Calculated properties

[LDA] Li2AgPd [Fm-3m]: average volume per atom = 13.0 A^3/atom
[PET-OMat-S (machine-learned potential)] fluorite-type AuAl2: average volume per atom = 18.4 A^3/atom; vs lab value: volume 18.00 Å³/atom (diffraction)
[BLYP] rock-salt NbC, at 4.5 gigapascals: average volume per atom = 11.5 A^3/atom; vs lab value: NbC (Fm-3m) at ambient pressure: volume 11.16 Å³/atom (diffraction)
[PET-OMat-S+D3(BJ) (machine-learned potential)] barium iodide (BaI2) [Pnma, no. 62]: average volume per atom = 41.6 A^3/atom; vs lab value: volume 42.18 Å³/atom (diffraction)
[PET-OMAD-S+D3(BJ) (machine-learned potential)] indium gallium aluminum phosphide (InGaAlP3) [Cm, no. 8], Cm configuration, 57% heteroatomic pairs: average volume per atom = 21.3 A^3/atom
[rev-vdW-DF2] Ge2GaSbTe5 [R3m, no. 160]: average volume per atom = 29.0 A^3/atom
[PBE] indium aluminum phosphide (InAl2P3) [P3m1, no. 156], at 8 gigapascals: average volume per atom = 20.7 A^3/atom
[PBE] tungsten molybdenum oxide (W2MoO9) [Cmmm, no. 65], (100) in-plane biaxial strain of -0.8%: average volume per atom = 15.1 A^3/atom